With DFT (PBEsol), we obtain for GaBP2 (P-4m2) a volume per atom of 15.5 Å3/atom.

With PET-MAD-S 1.6 (machine-learned potential), we obtain for LiC (Immm) a volume per atom of 11.8 Å3/atom. Experiment gives LiC (Immm) a volume of 11.99 Å³/atom (diffraction).

With EAM (force field), we obtain for Mo2W3 (Fmmm) a volume per atom of 15.8 Å3/atom.

With DFT (PBEsol), we obtain for Pb2SnGeSe2S2 (Pm) a volume per atom of 25.6 Å3/atom.

With MACE-MPA-0 (machine-learned potential), we obtain for SnSi3S4Se4 (P1) a volume per atom of 26.9 Å3/atom.

Calculations on Pd4Se (P-42_1c) with PET-OMAD-S (machine-learned potential) yield a volume per atom of 15.4 Å3/atom.

Calculations on NiAs-type CrSb with SevenNet-l3i5 (machine-learned potential) yield a volume per atom of 20.5 Å3/atom. In the lab, it shows a volume of 19.88 Å³/atom (diffraction).

Calculations on NiPdGe (Amm2) with MACE-MPA-0 (machine-learned potential) yield a volume per atom of 13.9 Å3/atom.